{"formula": "Sc₄TeSe₅", "sg": "C2", "xc": "r2SCAN", "remark": "doubtful", "electron effective mass m* [m0]": 1.23}
{"formula": "magnesium metastannate", "sg": "C2/m", "xc": "PBEsol", "calculated E_g^dir [eV]": 2.244}
{"formula": "RuSn2", "sg": "I4/mcm", "case": "+1% biaxial strain in the (110) plane", "xc": "PBEsol", "lowest zone-center optical phonon frequency (negative if imaginary) [cm-1]": 75.05}
{"formula": "vacancy-ordered double perovskite cesium tellurium bromide", "experiment": "bulk modulus 14 GPa (powder, synchrotron X-ray diffraction to 10.3 GPa in neon)", "xc": "PBEsol", "bulk modulus B [GPa]": 12}
{"formula": "ScZn2Ga", "sg": "P4/mmm", "xc": "PBEsol", "C13 [GPa]": 60.27, "C33 [GPa]": 135.8, "C44 [GPa]": 65.89, "direction-averaged Drude plasma frequency [eV]": 6.185, "in-plane Drude plasma frequency [eV]": 6.114, "bare c-axis plasma frequency ω_p,c [eV]": 6.325}
{"formula": "AgZnAlTe₃", "sg": "Cm", "xc": "r2SCAN+rVV10", "ΔE_f [eV atom⁻¹]": -0.42}
{"formula": "Cd₃Mg₂Te₅", "sg": "I4̄m2", "xc": "PET-OMAD-S (machine-learned potential)", "ΔE_f [eV atom⁻¹]": -0.56}
{"formula": "PbSi6C", "sg": "P3m1", "xc": "r2SCAN+SOC", "ΔE_f [eV atom⁻¹]": 0.47}